First-principles data

A Mn_Ti center in TiHf2CN2 [P-3m1, #164] (1 in 4) was studied in DFT (PBE) (remark: doubtful), where its unit-cell parameter a equals 3.182 angstrom, its c-axis lattice parameter equals 7.660 angstrom, its mean distance between the dopant and its 6 nearest neighbours equals 2.202 angstrom and its ΔV/V (per-atom volumes) equals -1.074 %.
A Hf_Ti center in TiCoO3 [R-3, #148] (1 in 8) was studied in DFT (PBE), where its unit-cell parameter a equals 5.101 angstrom, its c-axis lattice parameter equals 14.02 angstrom, its mean distance between the dopant and its 6 nearest neighbours equals 2.093 angstrom and its ΔV/V (per-atom volumes) equals 1.669 %.
A Sn_Al center (site 4 of 4) in Al4GaAs3Sb2 [Cm, #8] (1 in 12) was studied in DFT (PBE), where its unit-cell parameter a equals 7.344 angstrom, its unit-cell edge length b equals 4.237 angstrom, its c-axis lattice parameter equals 17.34 angstrom, its mean distance between the dopant and its 4 nearest neighbours equals 2.788 angstrom and its ΔV/V (per-atom volumes) equals 2.426 %.
Within PBE+D3(BJ), V substituting for W (site 4 of 4) in W4S5Se3 [P3m1] (1 in 12) is found to have a unit-cell parameter a of 3.200 angstrom, a c-axis lattice parameter of 24.58 angstrom, a mean distance between the dopant and its 6 nearest neighbours of 2.415 angstrom and a ΔV/V (per-atom volumes) of -0.562 %.
Within DFT (r2SCAN), a Pb_Sn center in NaCl-type SnTe (1 in 16) is found to have a unit-cell parameter a of 6.381 angstrom, a mean distance between the dopant and its 6 nearest neighbours of 3.228 angstrom and a ΔV/V (per-atom volumes) of 0.513 %.
Within DFT (PBE), vanadium substituting for Mo in Al5CoMoTi [P4/mmm, #123] (1 in 4) is found to have a unit-cell parameter a of 3.744 angstrom, a c-axis lattice parameter of 8.377 angstrom, a mean distance between the dopant and its 12 nearest neighbours of 2.770 angstrom and a ΔV/V (per-atom volumes) of -0.192 %.
GaInSb2 [P3m1, #156] was studied in DFT (PBE), where its unit-cell parameter a equals 4.531 angstrom, its c-axis lattice parameter equals 7.479 angstrom, its density equals 5.345 g/cm^3, its ⟨dNN⟩ equals 2.744 angstrom and its minimum atomic pair distance r_min equals 2.703 angstrom.
Within DFT (PBEsol), a P_S center (6-fold site) in AlAgS2 [P3m1, #156] (12.5% P) is found to have a unit-cell parameter a of 3.493 angstrom, a c-axis lattice parameter of 6.805 angstrom, a mean distance between the dopant and its 6 nearest neighbours of 2.475 angstrom and a ΔV/V (per-atom volumes) of 0.384 %.
Within DFT (PBEsol), AgCl [P63mc] is found to have a unit-cell parameter a of 4.197 angstrom, a c-axis lattice parameter of 6.669 angstrom, a density of 4.678 g/cm^3, a ⟨dNN⟩ of 2.541 angstrom and a minimum atomic pair distance r_min of 2.541 angstrom. In experiments on AgCl (cerargyrite, Fm-3m), the density is 5.6 g/cm³.
A Ga_Pt center in PtTiS2Se2 [P-3m1, #164] (1 in 4) was studied in rev-vdW-DF2, where its unit-cell parameter a equals 3.546 angstrom, its c-axis lattice parameter equals 10.93 angstrom, its mean distance between the dopant and its 6 nearest neighbours equals 2.457 angstrom and its ΔV/V (per-atom volumes) equals -0.892 %.
A Sb_Pb center (next to 13 Li and 1 Pb) in Pb2Li7 [Cmmm, #65] (1 in 8) was studied in DFT (r2SCAN), where its unit-cell parameter a equals 11.83 angstrom, its unit-cell edge length b equals 12.01 angstrom, its c-axis lattice parameter equals 4.666 angstrom, its mean distance between the dopant and its 14 nearest neighbours equals 3.098 angstrom and its ΔV/V (per-atom volumes) equals -0.484 %.
A Ge_Al center in AlInMgO4 [R3m, #160] (1 in 4) was studied in DFT (PBEsol), where its unit-cell parameter a equals 3.318 angstrom, its c-axis lattice parameter equals 25.26 angstrom, its mean distance between the dopant and its 5 nearest neighbours equals 1.914 angstrom and its ΔV/V (per-atom volumes) equals 2.440 %.
Within DFT (r2SCAN), a Sb_Mg center (next to 6 Te) in Mg4CdSeTe4 [R-3m, #166] (25% Sb) is found to have a unit-cell parameter a of 4.190 angstrom, a c-axis lattice parameter of 52.67 angstrom, a mean distance between the dopant and its 6 nearest neighbours of 3.107 angstrom and a ΔV/V (per-atom volumes) of 4.537 %.
A Bi_Mg center in rock-salt MgO (6.25% Bi) was studied in DFT (PBEsol), where its unit-cell parameter a equals 4.320 angstrom, its mean distance between the dopant and its 6 nearest neighbours equals 2.340 angstrom and its ΔV/V (per-atom volumes) equals 8.091 %.
α-SnS was studied in DFT (PBE), where its unit-cell parameter a equals 11.49 angstrom, its unit-cell edge length b equals 4.036 angstrom, its c-axis lattice parameter equals 4.426 angstrom, its density equals 4.878 g/cm^3, its ⟨dNN⟩ equals 2.656 angstrom and its minimum atomic pair distance r_min equals 2.656 angstrom. Measurements on it find a = 11.2, b = 3.987, c = 4.334 Å (diffraction, on the paper's own axes) and a density of 5.197 g/cm³ (herzenbergite, GeS type, 298 K, X-ray diffraction).
A Cd_Al center in AlMgB4 [Immm, #71] (1 in 4) was studied in DFT (r2SCAN), where its unit-cell parameter a equals 3.065 angstrom, its unit-cell edge length b equals 5.291 angstrom, its c-axis lattice parameter equals 6.843 angstrom, its mean distance between the dopant and its 12 nearest neighbours equals 2.531 angstrom and its ΔV/V (per-atom volumes) equals 4.478 %.
Within DFT (PBEsol), a C_N center (next to 3 Ge and 1 Sn) in SnGe2N4 [Imma, #74] (6.25% C) is found to have a unit-cell parameter a of 6.013 angstrom, a unit-cell edge length b of 6.076 angstrom, a c-axis lattice parameter of 8.536 angstrom, a mean distance between the dopant and its 4 nearest neighbours of 2.069 angstrom and a ΔV/V (per-atom volumes) of 0.866 %.
Within DFT (PBEsol), ZnS [Imm2] (under +0.75% of biaxial strain in the (110) plane) is found to have a unit-cell parameter a of 3.763 angstrom, a unit-cell edge length b of 3.818 angstrom and a c-axis lattice parameter of 5.399 angstrom.
Within DFT (PBEsol), FeLiO2 [I4_1/amd, #141] is found to have a unit-cell parameter a of 3.990 angstrom, a c-axis lattice parameter of 8.167 angstrom, a density of 4.842 g/cm^3, a ⟨dNN⟩ of 1.971 angstrom and a minimum atomic pair distance r_min of 1.963 angstrom. In experiments on it, a = 4.057, c = 8.759 Å (tetragonal α-FeLiO2 structure). In experiments on FeLiO2 (cubic, Fm-3m), the density is 4.368 g/cm³ (single crystal).
Within rev-vdW-DF2, Pt2S2SeTe [P3m1, #156] is found to have a unit-cell parameter a of 3.772 angstrom and a c-axis lattice parameter of 9.735 angstrom.
An Al_Si center in Ge2Si [C2/m, #12] (12.5% Al) was studied in DFT (PBEsol), where its unit-cell parameter a equals 13.19 angstrom, its unit-cell edge length b equals 3.968 angstrom, its c-axis lattice parameter equals 5.604 angstrom, its mean distance between the dopant and its 4 nearest neighbours equals 2.450 angstrom and its ΔV/V (per-atom volumes) equals 0.950 %.
Within DFT (r2SCAN), an Au_Ni center in NiNa2O2 [C2/m, #12] (1 in 7) is found to have a unit-cell parameter a of 5.376 angstrom, a unit-cell edge length b of 9.527 angstrom, a c-axis lattice parameter of 2.902 angstrom, a mean distance between the dopant and its 4 nearest neighbours of 2.154 angstrom and a ΔV/V (per-atom volumes) of 3.107 %.
Within PBE+D3(BJ), Bi substituting for Se (next to 3 W) in WMoS3Se [P3m1] (25% Bi) is found to have a unit-cell parameter a of 3.182 angstrom, a c-axis lattice parameter of 24.87 angstrom, a mean distance between the dopant and its 3 nearest neighbours of 2.956 angstrom and a ΔV/V (per-atom volumes) of 1.552 %.
Within DFT (r2SCAN), an O_Cl center in Ca3AsCl3 [Pm-3m, #221] (1 in 12) is found to have a unit-cell parameter a of 5.712 angstrom, a mean distance between the dopant and its 4 nearest neighbours of 2.359 angstrom and a ΔV/V (per-atom volumes) of -2.060 %.